formula & space group & system & theory & volume [Å³/atom] & experiment \\
\hline
orthorhombic titanium(IV) oxide & #59 & spin-unpolarized & r2SCAN meta-GGA & 11.5 & TiO2 (P42/mnm): volume 10.41 Å³/atom (diffraction) \\
MnSn2Te2I2 & R-3m & - & r2SCAN+rVV10 & 33.1 & - \\
monoclinic K2 O10 S3 & #5 & - & r2SCAN meta-GGA & 15.6 & - \\
orthorhombic O7 S1 Ti2 & #66 & - & HSE06 hybrid DFT & 17.8 & - \\
cubic Co3 Fe4 Ge1 & #229 & - & r2SCAN meta-GGA & 11.8 & - \\
tetragonal B1 Fe1 Mn1 & #127 & - & r2SCAN meta-GGA & 9.6 & - \\
beta-pyrochlore CsW2O6 & - & - & DFT (PBEsol) & 15.3 & - \\
monoclinic C2 Fe1 N2 & #12 & - & r2SCAN meta-GGA & 13.7 & - \\
NaPbIF2 & Cmcm & - & HSE06+D3 & 21.4 & - \\
monoclinic Ag1 B1 S3 & #9 & - & r2SCAN meta-GGA & 18.4 & - \\
hexagonal Fe1 Ge1 Nb1 & #189 & - & DFT (PBE) & 14.6 & - \\
tetragonal Ag1 Lu1 Rb1 Te4 & #129 & - & r2SCAN+rVV10 & 30.4 & - \\
trigonal As1 Be1 Ga1 Te1 & #156 & - & r2SCAN+rVV10 & 22.5 & - \\
tetragonal triberyllium diphosphide & #137 & - & HSEsol & 12.9 & - \\
rhombohedral C2 Li2 Mg1 O6 & #148 & - & HSE06 hybrid DFT & 9.4 & - \\
FeVO4 & Cmmm & - & r2SCAN+U & 11.7 & FeVO4 (Cmcm): volume 11.86 Å³/atom (diffraction) \\